Simulation summary

1. Pb2SnF8 (C2/m): HSE06 calculated bandgap 5.61 eV
2. Nb₂S₅ (#43): sX-LDA calculated bandgap 1.12 eV
3. Bi₄O₇ (#2), -1% biaxial strain in the (001) plane: GW (G₀W₀@r2SCAN) calculated bandgap 2.32 eV; vs experiment: unstrained Bi4O7 (P-1): band gap = 1.89 eV (optical gap quoted from earlier work)
4. GaPOS₃ (#1): HSE06 calculated bandgap 4.17 eV
5. TaPtZn₂ (#99): r2SCAN+SOC calculated bandgap 0.00 eV
6. Hf₃TaCN₃ (#25): HSE06 calculated bandgap 0.00 eV
7. CsAgSe (P4/nmm): HSE06 calculated bandgap 1.59 eV
8. CsKNa₂Te₂ (#164): HSE06 calculated bandgap 2.81 eV
9. Ta2O5 (Pmmn), +1.5% biaxial strain in the (001) plane: HSE06 calculated bandgap 3.56 eV; vs experiment: Ta2O5 (phase not stated): band gap = 4.0 eV (n-type)
10. Hg₂Zn₃SeTe₄ (#160): HSE06 calculated bandgap 0.45 eV
11. Mg₃Zn₄O₇ (#160), +1% biaxial strain in the (0001) plane: HSE06 calculated bandgap 2.97 eV
12. BiAlSb₂S₆ (#160): HSE06+D3(BJ) calculated bandgap 0.97 eV
13. CdY₂Ag (#123), +1.2% biaxial strain in the (001) plane: HSE06 calculated bandgap 0.00 eV
14. Ru₂NiAl₃ (#65): mBEEF calculated bandgap 0.00 eV
15. MgCd2Be2Te5 (I-4m2), +1.12% shear strain between [001] and [110]: PBEsol calculated bandgap 1.54 eV
16. ZrNiZnAl (#187): HSE06 calculated bandgap 0.00 eV
17. pyrite-type tin(IV) oxide (#205), +1% uniaxial strain along [111]: DD-RSH-CAM calculated bandgap 3.68 eV; vs experiment: SnO2 (P42/mnm): band gap = 3.5 eV (n-type electrode)
18. Ni4SnSiO8 (F-43m): r²SCAN calculated bandgap 1.86 eV
19. Hf₃SiO₈ (#215), on the lattice of Hf3GeO8: DD-RSH-CAM calculated bandgap 7.03 eV
20. CdBeSSe (#156): vdW-DF-cx calculated bandgap 0.79 eV
21. Ba₂NiSbO₆ (#225): HSE12 calculated bandgap 0.00 eV
22. LaMg4Ge3 (P4/mmm), on the lattice of SrMg4Ge3: vdW-DF-C09 calculated bandgap 0.00 eV
23. Li₂YSbTe₃Se (#6): rMGGAC calculated bandgap 1.32 eV
24. Cd₂Pb₂S₃Se (#25): PBEsol calculated bandgap 0.93 eV
25. Ba₂PdGe (#160): HSE06 calculated bandgap 0.00 eV
26. TaRu3Al2 (Cmmm): HSEsol calculated bandgap 0.00 eV
27. TiRhCo₂ (#139), at 4.5 GPa: r²SCAN calculated bandgap 0.00 eV
28. SiF₄ (silicon(IV) fluoride) (#217), at 4 GPa: DD-r2SCANH calculated bandgap 15.12 eV
29. pyrite-type palladium diselenide, at 8 GPa: LDA calculated bandgap 0.00 eV; vs experiment: PdSe2 (layered pentagonal, Pbca) at ambient pressure: band gap = 0.5 eV (optical transmission and reflection)
30. AgInGeSe₄ (#82), +1% uniaxial strain along [001]: HSE06 calculated bandgap 1.89 eV; vs experiment: unstrained AgInGeSe4 (tetragonal): band gap = 1.58 eV
31. Ba₂NiPdO₆ (#156): r²SCAN (remark: doubtful) calculated bandgap 1.52 eV
32. PtNi (R-3m), -0.5% biaxial strain in the (11-20) plane: LDA+SOC calculated bandgap 0.00 eV; vs experiment: unstrained Pt0.5Ni0.5 (alloy, disordered fcc, Fm-3m): band gap = 0 eV (a metal, no gap)